Calculated properties

Experimentally, PdCl2 (Pnnm) has a volume of 23.33 Å³/atom (diffraction). Calculations on orthorhombic PdCl2 (palladous chloride) (Immm, no. 71) with DFT (PBE) yield a cell volume per atom of 26.1 A^3/atom. With r2SCAN+rVV10, we obtain for orthorhombic CuKF4 (Pbcm, no. 57) a cell volume per atom of 13.2 A^3/atom. Calculations on VCr2Ge (P42/mmc) with r2SCAN meta-GGA yield a cell volume per atom of 12.7 A^3/atom. Calculations on orthorhombic Be4IrCo3 (Cmmm, no. 65) with DFT (PBE) yield a cell volume per atom of 9.4 A^3/atom. Calculations on orthorhombic MoNb (Cmmm, no. 65) with r2SCAN meta-GGA yield a cell volume per atom of 16.7 A^3/atom. With r2SCAN meta-GGA, we obtain for trigonal Bi3AuPt2Gd3 (P3m1, no. 156) a cell volume per atom of 26.3 A^3/atom. With r2SCAN meta-GGA, we obtain for orthorhombic CoYB4 (Cmmm, no. 65) a cell volume per atom of 9.5 A^3/atom. With r2SCANh, we obtain for orthorhombic SnHfO4 (P21212, no. 18) a cell volume per atom of 12.0 A^3/atom. With vdW-DF3-opt2, we obtain for orthorhombic RaSbI (Pnma, no. 62) a cell volume per atom of 40.1 A^3/atom. Calculations on trigonal FeCsGeO4 (P321, no. 150) with r2SCAN+U yield a cell volume per atom of 18.1 A^3/atom. With r2SCAN+rVV10, we obtain for tetragonal BeAgP (P4/nmm, no. 129) a cell volume per atom of 14.5 A^3/atom. Calculations on cubic Al2La6CN (Fm-3m, no. 225) with r2SCAN meta-GGA yield a cell volume per atom of 27.6 A^3/atom. Calculations on NaOH·2H2O (P4mm) with r2SCAN+rVV10 yield a cell volume per atom of 8.2 A^3/atom. With DFT (PBE), we obtain for Mn3GaAs (P4/nmm) a cell volume per atom of 13.8 A^3/atom. When SnRb2O2 (P212121) is measured, the volume is 24.10 Å³/atom (diffraction). With r2SCAN+rVV10, we obtain for orthorhombic SnRb2O2 (P212121, no. 19) a cell volume per atom of 23.6 A^3/atom. As measured, CuAl2 (I4/mcm) has a volume of 14.96 Å³/atom (diffraction). With DFT (PBE), we obtain for fluorite-type copper dialuminide a cell volume per atom of 16.1 A^3/atom.